Computed values

| crystal | space group | system | functional | remark | result | experimental value |
|---|---|---|---|---|---|---|
| (10-10) Zr<sub>2</sub>CuZn<sub>6</sub> surface | P-3m1, trigonal | 9.3 Å film | r2SCAN meta-GGA | - | mean distance to the nearest neighbour 2.511 Å; distance between the film's outermost nuclei 7.684 Å; shortest distance between two atoms 2.370 Å | - |
| (100) Hf<sub>5</sub>C<sub>4</sub>N surface | C2/m, monoclinic | 4.7 Å film | r²SCAN+D3(BJ) | doubtful: it includes the strain energy of another functional's geometry | surface energy 4.65 J/m² | - |
| HfZr2Fe6Al3 | Immm | - | OFR2 | doubtful: it includes the strain energy of another functional's geometry | energy of mixing from HfFe2Al and ZrFe2Al in the Fm-3m structure 0.093 meV/atom | - |
| Al<sub>3</sub>P<sub>2</sub>Sb | I-4m2, tetragonal | Hg replacing Al (next to 2 P and 2 Sb), 1 in 15 | DFT-LDA | doubtful: it includes the strain energy of another functional's geometry | substitution energy 1.18 eV | - |
| NaLiZnTe2 | P3m1 | Hg substituting for Na, 1 in 9 | r2SCAN meta-GGA | - | lattice constant a 4.464 Å; lattice constant c 7.627 Å; mean distance from the doped site to its 9 nearest neighbours 3.384 Å; change in volume per atom 0.277 % | - |
| GeSb4STe6 | P-3m1 | Pb substituting for Sb (next to 6 Te), 1 in 12 | r²SCAN+rVV10 | - | lattice constant a 4.214 Å; lattice constant c 23.56 Å; mean distance from the doped site to its 6 nearest neighbours 3.183 Å; change in volume per atom -0.094 % | - |
| MnIr<sub>8</sub> | I4/mmm, tetragonal | neutral N in an interstitial position, 27-atom cell | r2SCAN meta-GGA | - | density of states within about 0.4 eV of the Fermi level 0.809 states/eV per atom; spin polarisation near the Fermi level 13.37 %; net spin moment of the cell 4.348 μB; largest spin moment on one atom 3.235 μB | - |
| ZrTaIr<sub>2</sub> | P4/mmm, tetragonal | Ru replacing Ir, 1 in 16 | HSE06 hybrid DFT | - | substitution energy 0.24 eV | - |
| KV<sub>5</sub>S<sub>8</sub> | C2/m, monoclinic | neutral missing vanadium atom (site 3 of 3), 28-atom cell | HSE06 hybrid DFT | - | net spin moment of the cell 15 μB; largest spin moment on one atom 1.857 μB | - |
| RbNiC2N2Cl | I4/mmm | neutral C-on-Cl antisite, 28-atom cell | DFT (PBEsol) | doubtful: the moment doesn't fit the electron count, so bands are partly filled on this k-mesh | net spin moment of the cell 2.875 μB; largest spin moment on one atom 1.445 μB | - |
| (100) K<sub>2</sub>NaScF<sub>6</sub> surface | I4/m, tetragonal | 8.9 Å film | DFT (PBEsol) | - | ionization energy 6.81 eV | - |
| Mg<sub>2</sub>Zn<sub>5</sub>S<sub>7</sub> | R3m, rhombohedral | Li replacing Zn (site 5 of 5), 1 in 15 | SOGGA | doubtful: it includes the strain energy of another functional's geometry | substitution energy 0.63 eV | - |
| CaZnGa<sub>3</sub> | I-4m2, tetragonal | - | r2SCAN meta-GGA | - | lattice constant a 4.181 Å; lattice constant c 10.90 Å; density 5.483 g/cm³; mean distance to the nearest neighbour 2.653 Å; shortest distance between two atoms 2.460 Å | - |
| MgRh<sub>2</sub>PdB | P4/mmm, tetragonal | neutral antisite Mg on the Rh sublattice, 30-atom cell | r2SCAN meta-GGA | - | mean outward shift of the defect site's first shell of neighbours 0.149 Å; largest shift of a host atom 0.184 Å | - |
| TaMn<sub>4</sub>Ru | F-43m, cubic | Ni replacing Ru, 1 in 4 | r2SCAN meta-GGA | - | lattice constant a 6.618 Å; mean distance from the doped site to its 16 nearest neighbours 2.753 Å; change in volume per atom -0.674 % | - |
| β-ZnP2 | P21/c | Pd substituting for P (site 4 of 4), 3.12% Pd | DFT (PBEsol) | - | calculated widest gap near the Fermi level 0.277 eV; calculated gap between filled and empty levels 0.000 eV | undoped ZnP2 (beta, monoclinic, P21/c): band gap 1.6 eV (exciton optical spectroscopy) |
| ordered PtS<sub>0.75</sub>Te<sub>1.25</sub> | P3m1, trigonal | Br replacing Te (site 2 of 5), 1 in 20 | optB88-vdW | - | density of states within about 0.4 eV of the Fermi level 0.362 states/eV per atom | - |
| Sb<sub>2</sub>AsS<sub>2</sub> | C2/m, monoclinic | freestanding sheet, 1 layer | DFT-LDA | - | ionization energy 4.59 eV | - |
| magnesium heptaboride | Imma, orthorhombic | Zn replacing B (site 1 of 5), 1 in 28 | LDA+SOC | - | calculated widest gap near the Fermi level 0.748 eV; calculated gap between filled and empty levels 0.000 eV | undoped MgB7 (Imma): band gap 1.9 eV (single crystal, UV-vis spectroscopy) |
| In<sub>2</sub>Ga<sub>2</sub>Al<sub>3</sub>Sb<sub>7</sub> | P1, triclinic | Te replacing Sb (site 3 of 7), 1 in 14 | DFT (PBEsol) | doubtful | substitution energy 0.18 eV | - |
| MgBeSi<sub>2</sub>As<sub>4</sub> | I-4, tetragonal | - | evGW0@r²SCAN | - | calculated widest gap near the Fermi level 1.614 eV; calculated gap between filled and empty levels 1.614 eV | - |
| Pd8CuIn2 | C2/m | (100) surface, 6.7 Å film | HSE06 hybrid DFT | - | calculated band gap 0.00 eV | - |
| SnTaVS<sub>6</sub> | Cm, monoclinic | - | HSE06+D3(BJ) | - | largest spin moment on one atom 1.773 μB | - |
| RbMnO<sub>2</sub> | P-1, triclinic | neutral missing O atom (site 6 of 6), 24-atom cell | r²SCAN+rVV10 | not the ground state; doubtful: the run may have ended in a false, metastable or unconverged electronic or spin state | calculated widest gap near the Fermi level 0.836 eV; calculated gap between filled and empty levels 0.836 eV | - |
| WMo<sub>3</sub>S<sub>6</sub>Te<sub>2</sub> | P-6m2, hexagonal | neutral missing Mo atom (next to 6 S), 36-atom cell, from the pure elements | rVV10 | - | formation energy 5.16 eV | - |
| 3R-copper aluminum oxide | - | Ag replacing Cu, 1 in 16 | r2SCAN meta-GGA | - | substitution energy 0.63 eV | - |
| Pt4AuCu | P4/mmm | neutral Au vacancy, 24-atom cell | HSE06 hybrid DFT | - | density of states within about 0.4 eV of the Fermi level 0.797 states/eV per atom | - |
| BaSr<sub>2</sub>Te<sub>3</sub> | C2/c, monoclinic | - | r²SCAN+D3(BJ)+SOC | - | hole mass (harmonic mean over directions) 0.354 m_e | - |
| Ta2NiAl3 | P63/mmc | (10-10) surface, 13.2 Å film | DFT-LDA | - | density of states within about 0.2 eV of the Fermi level 0.576 states/eV per atom | - |
| (010) β-SrHN surface | - | 9.7 Å film | SG4 | doubtful: it includes the strain energy of another functional's geometry | surface energy 0.76 J/m² | - |
| Ti<sub>6</sub>C<sub>2</sub>O | P4<sub>2</sub>/mnm, tetragonal | - | MACE-MPA-0 (machine-learned potential) | - | elastic constant C44 109.2 GPa; Poisson's ratio (Hill average) 0.287; longitudinal speed of sound in a polycrystal 8.539 km/s; transverse speed of sound in a polycrystal 4.664 km/s; elastic Debye temperature 662.6 K | - |
| YGaGe | P3m1 | - | SevenNet-l3i5 (machine-learned potential) | - | bulk modulus 73 GPa | - |